{"formula": "D022 niobium trialuminide", "xc": "vdW-DF-cx", "formation enthalpy [eV/atom]": -0.42}
{"formula": "hexagonal Sc3In", "xc": "vdW-DF-cx", "cell volume per atom [Å^3/atom]": 22.4, "expt.": "volume 23.13 Å³/atom (diffraction)"}
{"formula": "BaLa2In2S7", "sg": "No. 55", "xc": "rev-vdW-DF2", "cell volume per atom [Å^3/atom]": 24.3}
{"formula": "SnP2S6", "sg": "No. 146", "xc": "PBE0", "formation enthalpy [eV/atom]": -0.33}
{"formula": "tetragonal zirconium trialuminide", "xc": "B3LYP", "lattice parameter a [angstrom]": 4.028, "unit-cell parameter c [angstrom]": 17.422, "expt.": "a = 3.999, c = 17.283 Å"}
{"formula": "AgAsSe2", "sg": "R-3m", "xc": "LAK", "calculated bandgap [eV]": 0.40, "expt.": "AgAsSe2 (rocksalt (B1), Fm-3m): band gap 0.9 eV"}
{"formula": "FeBr2 (iron dibromide)", "sg": "No. 164", "xc": "BEEF-vdW", "formation enthalpy [eV/atom]": -0.48, "expt.": "formation enthalpy -249.8 kJ/mol (298 K)"}
{"formula": "rock-salt europous oxide", "xc": "vdW-DF2", "cell volume per atom [Å^3/atom]": 17.4, "expt.": "volume 17.01 Å³/atom (diffraction)"}
{"formula": "Mn3O4", "sg": "I41/amd", "xc": "PBEsol", "unit-cell parameter c [angstrom]": 9.312, "expt.": "a = 5.76, c = 9.41 Å (hausmannite)"}
{"formula": "BaNd2Ti3O10", "sg": "No. 11", "xc": "HSE06+D3", "remark": "it relaxed far from the starting structure", "cell volume per atom [Å^3/atom]": 12.7, "expt.": "volume 12.99 Å³/atom (diffraction)"}
{"formula": "delafossite LaCuO2", "xc": "r2SCAN+rVV10", "calculated bandgap [eV]": 2.69}
{"formula": "fluorite-type cobalt disilicide", "sg": "No. 225", "xc": "revTPSS", "lattice parameter a [angstrom]": 5.304, "expt.": "a = 5.356 Å (CaF2 structure, 298 K)"}